{"formula": "CdAs2", "sg": "I4122", "xc": "HSE", "computed band gap [eV]": 0.94, "measured": "band gap = 1.0 eV (298 K)"}
{"formula": "Li3GaF6", "sg": "R3", "xc": "r²SCAN", "shear modulus [GPa]": 35, "Young's modulus [GPa]": 89}
{"formula": "intermetallic ScCuIn2", "sg": "Cmcm", "xc": "r²SCAN", "density [g/cm³]": 7.12, "energy above competing phases [meV/atom]": 59, "cohesive energy [eV/atom]": 3.50, "states at Fermi level [per eV per atom]": 0.44}
{"formula": "intermetallic YThPd2", "sg": "Pmc21", "xc": "r²SCAN", "computed band gap [eV]": 0.00}
{"formula": "ZrAuAl2", "sg": "P4/mmm", "case": "(221) surface", "xc": "r²SCAN", "surface energy [J/m2]": 1.65}
{"formula": "ScTiSe4", "sg": "P2/m", "xc": "optB86b-vdW", "density [g/cm³]": 4.98, "energy above competing phases [meV/atom]": 89, "states at Fermi level [per eV per atom]": 0.37}
{"formula": "Zn3WN4", "sg": "Pmn21", "xc": "HSE", "computed band gap [eV]": 3.85, "measured": "band gap = 4.0 eV (powder, diffuse reflectance)"}
{"formula": "calcium titanium oxide (CaTi2O5)", "sg": "Pmmn", "case": "(111) surface", "xc": "GGA-PBEsol", "surface energy [J/m2]": 0.87}